Calculated properties

Crystal, Space group, Case, Functional, Calculated Eg (direct) [eV], measured
monoclinic In2GaN3, No. 8, -, HSEsol, 0.998, -
GaAl2B3N6, Amm2, at 2 GPa, HSE06@PBE, 3.478, -
pyrite-type germanium(IV) oxide, -, at a pressure of 6 GPa, TPSS, 1.620, "GeO2 (rutile, P42/mnm) at ambient pressure: optical gap = 5.35 eV (direct-allowed transition)"
cubic Cs2YAgF6, No. 225, +4.5% (110) biaxial strain, HSE06@PBE, 5.529, -
moly disulfide (MoS2), -, "ultrathin sheet, uniaxial strain εyy = -0.8%, y in-plane and ⊥ shortest lattice vector", GLLB-SC, 2.504, -
rhombohedral ScGaAl2O6, No. 146, -, revTPSS, 4.891, -
cubic tin(IV) oxide (SnO2), No. 227, at a pressure of 1.5 GPa, revPBE, 1.462, "SnO2 (rutile, P42/mnm) at ambient pressure: band gap = 3.7 eV (0 K)"
tetragonal MgSn5O6, No. 99, -, vdW-DF-C09, 1.496, -
Ca2TiSiO6, P4/mmm, -0.75% uniaxial strain along [001], DFT (PBE), 2.312, -
trigonal Sc2GeSb2S7, No. 164, -, HSEsol, 1.075, -
cubic calcium dichloride (CaCl2), No. 225, +2% (001) biaxial strain, GW (G0W0 from PBE), 7.696, "unstrained CaCl2 (Pnnm): band gap = 10.5 eV (single crystal, XPS and quantum yield)"
monoclinic MgCd3Zn4O8, No. 6, -, B3LYP, 2.207, -
GaAl2N3, P3m1, P3m1 order with 33% unlike pairs, HSE06@PBE, 4.482, "GaAl2N3 (alloy, P63mc): band gap = 4.87 eV (film, optical transmittance and reflectance)"
CdHgSSe, R3m, +2.4% uniaxial strain along [0001], HSEsol, 0.622, -
monoclinic In4AlGaSe3S3, No. 8, at a pressure of 1.5 GPa, PBE+D3(BJ), 1.008, -
baddeleyite-type hafnium(IV) oxide, -, uniaxial strain ∥ [001]: -3%, optB88-vdW, 4.342, "unstrained HfO2 (monoclinic, P21/c): smallest direct gap = 5.61 eV (powder, 300 K, diffuse reflectance)"
Ga4Se3S, P3m1, +2% biaxial strain in the (0001) plane, HSE06@PBE, 1.125, -
orthorhombic GeSi2O6, No. 21, at a pressure of 2 GPa, DFT (PBEsol), 4.729, -
SnSi3O8, C2/m, -, GW (G0W0 from PBE), 5.317, -
antiperovskite Ca3SnO, -, -, HSE06 hybrid DFT, 0.244, -
orthorhombic magnesium hafnate (MgHfO3), No. 64, -, PBE0@PBE, 5.920, -
trigonal calcium magnesium nitride (CaMg2N2), No. 164, -, GW (G0W0 from PBE), 2.966, "band gap = 3.25 eV (powder, optical reflectance)"
t-tellurium, -, -, vdW-DF, 0.306, band gap = 0.33 eV (298 K)
trigonal ZrSSe, No. 156, uniaxial strain ∥ [11-20]: +1.2%, GW (G0W0 from PBE), 1.885, -